HoNi3B2 [P6/mmm] by HSE06 hybrid DFT (remark: not the ground state) → DOS spin polarization near EF 41.18 %, maximum site-projected spin moment 4.024 Bohr magnetons
C₄H₁₆Cl₄FeN₂ [P2₁/c], P = 2 GPa by DFT-LDA → maximum site-projected spin moment 3.260 Bohr magnetons
V2Cu3Ni3 [Pmmm], +3.6% uniaxial strain along [010] by TASK → net magnetic moment μ 0.7 μB/atom
Sr₄PbO₅ [I4] by DD-RSH-CAM → calculated lowest direct band-gap energy E_dir 4.829 eV
LuScTl₂Se₄ [P2/m] by DFT (PBEsol) → E_f -1.3 eV per atom
Pb₄SrTe₅ [R3̄m], -0.8% (0001) biaxial strain by HSE06 hybrid DFT → calculated electronic band gap 1.5 eV
VCu₂ [Immm] by HISS → calculated electronic band gap 0.0 eV
C₁₉H₁₄F₆N₂ [P1̄] by DFT-LDA (remark: doubtful: the cell isn't fully relaxed) → volume 9 Å³/atom; vs measured: volume 10.38 Å³/atom (90 K, diffraction)
N-Nb2O5 [C2/m] by HSE06 hybrid DFT → calculated electronic band gap 3.2 eV; vs measured: Nb2O5 (phase not stated): band gap 3.4 eV (n-type)
ferroelectric orthorhombic zirconium dioxide, shear strain of +3% between the [010] and [100] directions by mBJ → directionally averaged hole effective mass (harmonic mean) 2.165 m_0
Hf4WS4Se6 [P3m1] by vdW-DF3-opt1 → E_f -1.3 eV per atom
HfSnO₄ [Pnc2] by SevenNet-0 (machine-learned potential) → volume 12 Å³/atom
VMoB₂ [Amm2] by r2SCAN meta-GGA → crystallographic density Dx 7.228 g/cm3, average nearest-neighbor distance ⟨dNN⟩ 2.047 Å, unit cell dimension a 3.024 Å, lattice parameter b 3.102 Å, unit-cell edge length c 8.253 Å, average Mo-site bond length (7 nearest neighbors) 2.318 Å
Sr₂MgPd₄Sb₃ [P4̄m2], +3.6% (100) biaxial strain by PET-MAD-S 1.6 (machine-learned potential) → volume 24 Å³/atom
Au₈Zn₂Cd [C2/m] by vdW-DF3-opt2 → calculated electronic band gap 0.0 eV
Ba₃ZnAlSn₂ [Imm2] by DFT (PBEsol) → E_f -0.5 eV per atom